Calculated properties

Formula	Space group	System	Method	Remark	Result	lab value
Bi2O2Se	I4/mmm	(001) surface	DFT (r2SCAN)	may be polar	surface energy σ 1.49 J m-2	-
Tl3GdBr6(001) surface	No. 5	-	r2SCAN+rVV10	-	surface energy σ 0.14 J m-2	-
Zn2Si2AsP3	No. 5	-	DFT (r2SCAN)	no self-trapped carrier was found	self-trapping energy for holes 0.00 eV	-
C5H8O5N2	No. 2	-	r2SCAN+rVV10	-	E_form -0.69 eV per atom	-
NiSn2	No. 58	-	DFT (r2SCAN)	-	D_calc 7.83 g/cm^3; signed distance to the hull of all other phases (positive above) 72 meV/atom; crystal binding energy relative to isolated atoms 3.79 eV per atom; DOS at EF 0.39 per eV per atom	-
Pb2TiO4	No. 62	-	r2SCANh	-	theoretical smallest direct gap 3.95 eV; theoretical band gap including spin-orbit coupling 3.22 eV; D_calc 7.06 g/cm^3; signed distance to the hull of all other phases (positive above) 114 meV/atom	-
cubic Pb2MgTeO6	-	-	hybrid DFT (HSE06)	-	average volume per atom 12.7 Å^3/atom	volume 12.79 Å³/atom (diffraction)
orthorhombic LaFeO3	-	neutral oxygen vacancy defect (v_O), under oxygen-rich conditions	r2SCANh	-	defect formation energy 5.06 eV	-
As2Se2S(301) surface	No. 62	-	r2SCAN+rVV10	-	surface energy σ 0.26 J m-2	-
Ca3Ni8Pt	No. 166	-	DFT (r2SCAN)	-	bulk modulus 123 GPa	-
Sc3SbS(110) surface	No. 62	-	r2SCAN+rVV10	-	workfunction 3.39 eV	-
chalcopyrite LiInS2	-	-	DFT (r2SCAN)	-	net spin moment 0.00 μB per atom	-